Simulation summary

HgSbSe2 (No. 166), at the lattice parameters of HgSbS2 by PBE → average nearest-neighbour interatomic distance 2.868 angstrom, average nearest-neighbor distance at the 6-coordinate Se site 2.881 angstrom
GaSbSe3, free-standing 2D crystal, isotropic in-plane strain of +2% by PBE → average nearest-neighbour interatomic distance 2.718 angstrom, vertical height h between the lowest and highest atoms 8.133 angstrom, shortest Se–neighbor distance in the first coordination shell 2.648 angstrom, distance from selenium to the furthest atom in its first coordination sphere 2.942 angstrom
O3SrTi (No. 99), at the lattice parameters of BaTiO3 by PBEsol → average nearest-neighbour interatomic distance 2.063 angstrom, average nearest-neighbor distance at the 12-coordinate Sr site 2.837 angstrom
ordered InAs0.5Sb0.5 (No. 115), at the lattice parameters of In2PSb by r2SCAN → average nearest-neighbour interatomic distance 2.668 angstrom, average nearest-neighbor distance at the 4-coordinate As site 2.637 angstrom
NbMoNi4Al2 (P4/mmm), +1.5% shear strain between [001] and [100] by PBEsol → average nearest-neighbour interatomic distance 2.521 angstrom, shortest Mo–neighbor distance in the first coordination shell 2.520 angstrom, distance from molybdenum to the furthest atom in its first coordination sphere 2.538 angstrom
tetragonal InTe (I4/mcm), +2.25% shear strain between [001] and [100] by r2SCAN → average nearest-neighbour interatomic distance 3.024 angstrom, shortest In–neighbor distance in the first coordination shell 2.830 angstrom, distance from indium to the furthest atom in its first coordination sphere 3.670 angstrom
L10 PdZn by PBE → average nearest-neighbour interatomic distance 2.673 angstrom, lattice parameter along the a axis 2.916 angstrom, c-axis lattice parameter 3.402 angstrom, average nearest-neighbor distance at the 12-coordinate Zn site 2.754 angstrom; vs observed: a = 2.899, c = 3.346 Å (diffraction)
AuCuO2 (No. 166), at the lattice parameters of CuInO2 by PBEsol → average nearest-neighbour interatomic distance 1.911 angstrom, average nearest-neighbor distance at the 6-coordinate Au site 2.188 angstrom